A neutral iron vacancy (next to 6 Fe and 2 Rh) in Fe7Rh in Im-3m, cubic (rhodium-rich, 32 atoms/cell) was studied in r2SCAN meta-GGA, where its E_form equals 1.91 eV. A lead atom occupying a tin lattice site in Ta6CoSn2 in P31m, trigonal (1 out of 6) was studied in DFT (PBEsol), where its ΔE_sub equals 1.21 eV. FrLiZnSe2 in I-4m2, tetragonal was studied in TASK, where its electron effective mass m* equals 0.25 m_0. A fluorine atom occupying an oxygen lattice site (site 1 of 3) in YIrO5 in C2/c, monoclinic (1 out of 20) was studied in DFT (PBEsol), where its density of electronic states g(E) within roughly 0.4 eV on either side of the Fermi level equals 0.603 states/eV per atom. Within TM, the (100) facet of IrCuZnGa in I-4m2, tetragonal (thickness t = 5.7 Å) (remark: doubtful) is found to have a density of electronic states g(E) within roughly 0.2 eV on either side of the Fermi level of 0.431 states/eV per atom. Within r2SCANh, Ba6As4BiSb in P31m (remark: doubtful: it includes the strain energy of another functional's geometry) is found to have a ΔE_mix vs. P-62m Ba3As2Bi and P-62m Ba3As2Sb of 0.612 meV atom⁻¹. Within r2SCAN meta-GGA, MgZr4Cu in P4/mmm, tetragonal is found to have a density of electronic states g(E) within roughly 0.4 eV on either side of the Fermi level of 0.779 states/eV per atom. PuOF in P4/nmm was studied in SevenNet-0 (machine-learned potential), where its heat of formation equals -3.48 eV/atom. A neutral Pb-on-Se antisite in PbSn2S2Se in P21 (24-atom cell) was studied in r2SCAN meta-GGA, where its theoretical electronic gap between occupied and empty levels equals 0.000 eV. Within PBEsol+DMFT, VWAsP in Pmn21 is found to have a long-time d-shell moment in the paramagnet (maximum over sites) of 0.281 μ_B, a largest unscreened (instantaneous) d-shell local moment of 1.886 μ_B and a quasiparticle mass renormalization of 1.209. The (101) facet of Ti5WCo4 in P4/mmm, tetragonal (thickness t = 11.8 Å) was studied in r2SCAN+rVV10, where its specific surface energy equals 3.12 J/m². The (110) facet of Co2ZnGe in P4/mmm, tetragonal (thickness t = 4.0 Å) was studied in HSE06 hybrid DFT (remark: doubtful: it includes the strain energy of another functional's geometry), where its specific surface energy equals 0.31 J/m². A neutral Cl vacancy in Y3O4Cl in Cmcm (32-atom cell) was studied in r2SCAN+rVV10, where its theoretical width of the largest electronic gap close to E_F equals 2.614 eV and its theoretical electronic gap between occupied and empty levels equals 0.280 eV. The (11-20) facet of BaCoF6 in R-3m, rhombohedral (thickness t = 7.3 Å) was studied in HSE06 hybrid DFT, where its largest single-site spin moment (m_max) equals 3.576 μ_B. The (001) facet of In2Te in C2/m, monoclinic (thickness t = 12.4 Å) was studied in HSE06 hybrid DFT, where its theoretical band-gap energy equals 0.00 eV. A sodium atom occupying an aluminum lattice site in Pt2CuAl in P4/mmm, tetragonal (1 out of 8) was studied in HSE06 hybrid DFT, where its ΔE_sub equals 2.73 eV. Within SevenNet-0 (machine-learned potential), a neutral sodium antisite on the mercury site in CsNaHgTe2 in I-4m2, tetragonal (45-atom host supercell, chemical potentials taken from the elemental phases) is found to have an E_form of -1.01 eV. Within r2SCAN meta-GGA, Pb2Cd2S3Te in Cm, monoclinic is found to have an orientationally averaged effective hole mass (harmonic average) of 0.506 m_0. Ba2Sn2S5O in I4/mmm, tetragonal was studied in SevenNet-l3i5 (machine-learned potential), where its heat of formation equals -1.13 eV/atom. Within HSE06 hybrid DFT, the (11-20) facet of Sr2TeBr2 in P-3m1, trigonal (thickness t = 9.5 Å) is found to have a specific surface energy of 0.39 J/m². A cobalt atom occupying a zinc lattice site in ilmenite-type ZnSnO3 in R-3, rhombohedral (7.14% Co substitution) was studied in DFT (PBEsol) (remark: doubtful: the moment doesn't fit the electron count, so bands are partly filled on this k-mesh), where its theoretical width of the largest electronic gap close to E_F equals 0.700 eV and its theoretical electronic gap between occupied and empty levels equals 0.000 eV. When undoped ZnSnO3 (R-3) is measured, the optical gap is 3.7 eV (at an unstated temperature, by optical absorption). Within DFT (PBEsol), the (010) facet of Co3PdNi6 in P21/m, monoclinic (thickness t = 5.2 Å) is found to have a mean nearest-neighbor separation of 2.394 Å, a slab thickness d between the centres of the outermost atoms of 3.871 Å and a minimum atomic pair distance r_min of 2.366 Å. A neutral strontium self-interstitial in SrCu2GeS4 in P3221, trigonal (24-atom host supercell, chemical potentials taken from the elemental phases) was studied in r2SCAN+SOC, where its E_form equals -0.74 eV. Re substituting for Nb in wolframite-type ScNbO4 in P2/c (25% Re) was studied in r2SCAN+D3(BJ)-ATM, where its theoretical width of the largest electronic gap close to E_F equals 2.142 eV and its theoretical electronic gap between occupied and empty levels equals 0.551 eV. In experiments on undoped ScNbO4 (monoclinic wolframite-type, P2/c), the band gap is 4.8 eV (powder, UV-vis diffuse reflectance).